Computed values

| compound | symmetry | expt. | theory | remark | result |
|---|---|---|---|---|---|
| TiCoBi | F-43m | - | the RPA on formation and cohesion (on PBEsol's orbitals) | from hcp Ti and ferromagnetic hcp Co | formation energy in the random phase approximation -0.37 eV atom⁻¹ |
| FeF3 | Im-3 | FeF3 (R-3c): density 3.52 g/cm³ (293 K) | r²SCAN+U | - | D_calc 3.50 g/cc; decomposition energy ΔE_d (compound minus competing phases) -271 meV atom⁻¹ |
| Eu3AsN | Pm-3m | - | DFT (r2SCAN) | - | net magnetization 4.20 Bohr magnetons per atom |
| Sr2YbSbO6 | P21/c | - | the free ion's multiplets | - | effective magnetic moment of the free f ion at room temperature 4.5 μB |
| NaTl2FeF6 | Fm-3m | - | r²SCAN+U | - | D_calc 6.60 g/cc; decomposition energy ΔE_d (compound minus competing phases) -52 meV atom⁻¹ |
| Co2RhPt | P4/mmm | - | DFT (r2SCAN) | - | net magnetization 1.36 Bohr magnetons per atom |
| GdPd2Hg | Fm-3m | - | DFT-PBE | - | formation enthalpy -0.66 eV atom⁻¹ |
| K3Be2P2F | I4/mmm | - | r²SCAN+rVV10 | - | bulk modulus 40 GPa |
| Ba5HTe2F7 | P1 | - | hybrid DFT (HSE06) | - | calculated VBM–CBM gap 2.15 eV |
| MnVF6 | R-3 | - | r²SCAN+U | - | D_calc 3.47 g/cc |
| Ca3Be3AsP3 | P63mc | - | DFT (r2SCAN) | - | volume per atom 18.4 Å^3/atom |
| NbO2F | Amm2 | NbO2F (alloy, Pm-3m): band gap 3.29 eV (UV-vis diffuse reflectance) | hybrid DFT (HSE06) | - | calculated E_g^dir 4.51 eV |